Calculated properties

* Al₂Pd in Fm3̄m: PET-OMAD-S (machine-learned potential) Hill shear modulus 44.61 GPa, polycrystalline Young's modulus (Hill) 119.3 GPa, elastic stiffness c11 170.7 GPa, elastic stiffness c12 97.45 GPa, elastic stiffness c44 50.92 GPa, Hill-averaged Poisson ratio 0.337
* MoW₃Se₈ in P6̄m2, at 8 GPa: PBE+D3(BJ) calculated energy gap 0.47 eV
* L12 Au3Pd in Pm-3m: r2SCAN (remark: doubtful) DOS near E_F (about ±0.2 eV) 0.281 states/eV per atom
* HgS in P6₃mc, +1.5% biaxial strain in the (0001) plane: PBEsol (remark: without LO-TO splitting) maximum zone-center phonon frequency (no LO-TO splitting) 278 cm^-1; vs lab value: unstrained HgS (P3121): highest zone-centre phonon 342 cm⁻¹ (Raman and infrared spectroscopy)
* ScGaO₃ in R3̄c: MACE-MPA-0 (machine-learned potential) lowest zone-center optical phonon frequency (negative if imaginary) -74.59 cm^-1
* AlAuGd in Pnma: PBE+U magnetic moment per atom 2.44 μB per atom
* GaInNSb in Cm: r2SCAN+rVV10 calculated energy gap 0.00 eV
* Mg₃SeTe₂ in Imm2, +1.5% uniaxial strain along [100]: PET-MAD-S 1.6 (machine-learned potential) ΔE vs. the undeformed cell 0.754 meV per atom, longitudinal stress in uniaxial tension (+) or compression (−) 0.526 GPa
* Al₂S₃ in R3̄c: LDA directional harmonic mean hole mass ⟨1/m_h*⟩⁻¹ 0.682 m0
* rock-salt VC in Fm-3m: LDA elastic stiffness c44 200.8 GPa, Hill-averaged Poisson ratio 0.223, polycrystalline P-wave velocity 10.40 km s⁻¹, polycrystalline transverse sound velocity 6.206 km s⁻¹, θ_D^el 999.2 K; vs lab value: Poisson's ratio 0.22 (cubic)
* ZnSrPF in P4/nmm: PBEsol (remark: doubtful) static dielectric constant ε_0 16.8
* Sm2YCdZn4 in R-3m, -3% uniaxial strain along [0001], other dimensions held: PET-OMat-S (machine-learned potential) ΔE vs. the undeformed cell 6.619 meV per atom, longitudinal stress in uniaxial tension (+) or compression (−) -3.288 GPa
* PtPdGeSi in Pmn21, +1% uniaxial strain along [001]: PBEsol cell volume per atom 15.4 A^3/atom
* ReWS₃Se in P3m1: vdW-DF-C09 DOS near E_F (about ±0.2 eV) 0.527 states/eV per atom, spin polarisation in the vicinity of the Fermi level 7.01 %, maximum local spin moment 0.283 Bohr magnetons
* ZnMgO₂ in R3̄m, -2.4% uniaxial strain along [1-100]: rev-vdW-DF2 cell volume per atom 9.8 A^3/atom
* Mg2Cd2SeTe3 in Fmm2: HSE06@PBE calculated min. direct gap 2.172 eV
* Ti₂SrBaO₆ in Fm3̄m, at 2.5 GPa: SevenNet-l3i5 (machine-learned potential) cell volume per atom 12.5 A^3/atom
* ScSi₂TaO₈ in I4̄m2, +1.5% biaxial strain in the (110) plane, other dimensions held: PBEsol ΔE vs. the undeformed cell 7.675 meV per atom, average in-plane stress (tensile positive) 7.909 GPa
* TiMoS4 in P-6m2, at 6 GPa: r2SCAN+rVV10 density of states at the Fermi energy 0.262 states/eV per atom
* alpha-cristobalite SiO2 in P41212: Tersoff (force field) cell volume per atom 15.3 A^3/atom; vs lab value: volume 14.36 Å³/atom (301 K, diffraction)
* fluorite-type In₂Pt: rSCAN cell volume per atom 21.8 A^3/atom; vs lab value: volume 21.37 Å³/atom (diffraction)
* NiPtSi₂ in Pmc2₁, +4.5% shear strain between [100] and [010]: PBE DOS near E_F (about ±0.2 eV) 0.247 states/eV per atom
* MgO, -1.5% uniaxial strain along [111]: PBEsol+D3(BJ) calculated energy gap 4.69 eV; vs lab value: unstrained MgO (Fm-3m): band gap 7.77 eV
* Al₂Pt₄CoMn in R3̄m: PBEsol lattice parameter a 4.287 angstrom, c 21.03 angstrom, mass density 14.11 g/cc, avg. NN distance r_NN 2.601 angstrom, shortest bond length from Mn to its first coordination sphere 2.631 angstrom, distance from Mn to its farthest first-shell neighbor 2.633 angstrom